BeHg2Te3 (Cm), Bi substituting for Hg, 1 in 12 / DFT-HSE06 / calculated maximum bandgap in the neighbourhood of the Fermi energy: 1.155 eV / calculated E_gap (HOMO-LUMO): 0.000 eV
Ga3Al4P6As (Cm), neutral P-on-Ga antisite (site 2 of 3), 28-atom cell / DFT-HSE06 / calculated maximum bandgap in the neighbourhood of the Fermi energy: 1.081 eV / calculated E_gap (HOMO-LUMO): 0.278 eV
ordered Cd₀.₈Zn₀.₂Te (Cm), neutral vacant tellurium site (site 1 of 5), 30-atom cell / r2SCAN+D3(BJ) / calculated maximum bandgap in the neighbourhood of the Fermi energy: 1.585 eV / calculated E_gap (HOMO-LUMO): 1.585 eV [experimental value: Cd0.8Zn0.2Te (alloy, F-43m): optical gap = 1.57 eV (300 K, transmission cut-on energy, optical transmission)]
Sr₂CrNbO₆ (C2/m) / DFT-r2SCAN (remark: not the ground state) / calculated maximum bandgap in the neighbourhood of the Fermi energy: 1.600 eV / calculated E_gap (HOMO-LUMO): 1.600 eV [experimental value: Sr2CrNbO6 (Fm-3m): band gap = 2.36 eV (diffuse reflectance)]
PdSnS (Pca2₁), neutral sulfur on the palladium site, 24-atom cell / DFT-HSE06 / calculated maximum bandgap in the neighbourhood of the Fermi energy: 0.429 eV / calculated E_gap (HOMO-LUMO): 0.429 eV
Pb₇S₅SeTe (Cm), neutral vacant sulfur site (site 3 of 5), 42-atom cell / r2SCAN+rVV10 / calculated maximum bandgap in the neighbourhood of the Fermi energy: 0.480 eV / calculated E_gap (HOMO-LUMO): 0.480 eV
ordered ZnS₀.₅Se₀.₂₅Te₀.₂₅ (I4̄), arsenic atom occupying a selenium lattice site, 1 in 5 / HISS / calculated maximum bandgap in the neighbourhood of the Fermi energy: 1.718 eV / calculated E_gap (HOMO-LUMO): 1.001 eV / net spin magnetic moment per cell: 1 μ_B / largest atomic spin magnetic moment: 0.350 μ_B
Al₃BP₂As₂ (R3m), neutral arsenic on the phosphorus site (site 1 of 2), 32-atom cell / DD-r2SCANH / calculated maximum bandgap in the neighbourhood of the Fermi energy: 1.567 eV / calculated E_gap (HOMO-LUMO): 1.567 eV